With r²SCAN, we obtain for a neutral Vac_V center (site 1 of 8) in monoclinic CoIrV2Si2 [#6] (calculated in a cell of 48 atoms) a net spin moment of the cell of 1 μB and a largest spin moment on one atom of 0.604 μB.
Calculations on the (010) monoclinic TiGeN2O surface [#9] (film thickness 9.0 Å) with GGA-PBEsol yield a calculated smallest direct gap of 1.909 eV.
Calculations on an atomically thin sheet of monoclinic CoSeBr [#12] (4-layer slab) with HSE yield a calculated band gap of 1.90 eV.
With rVV10, we obtain for the (110) monoclinic silicon surface [#12] (10.8 Å layer with hydrogen surface passivation) an electron affinity of 3.53 eV.
Calculations on an atomically thin sheet of hexagonal molybdenum ditelluride [#187] (4-layer slab) with HSE yield a calculated smallest direct gap of 1.417 eV. Measurements on MoTe2 (P63/mmc) find a smallest direct gap of 1.06 eV (roughly, as the A exciton's energy, at an unstated temperature, by spectroscopic ellipsometry, on exfoliated multilayer flakes).
Calculations on the (001) orthorhombic MoW2 surface [#63] (film thickness 6.7 Å) with r²SCAN (remark: doubtful) yield a density of states within about 0.2 eV of the Fermi level of 0.806 states/eV per atom.
With LAK, we obtain for monoclinic Al4In4Se7S [#6] a calculated band gap of 1.30 eV.
With GGA-PBEsol, we obtain for tetragonal Sn2CdZnSb4 [#82] a bulk modulus of 45 GPa.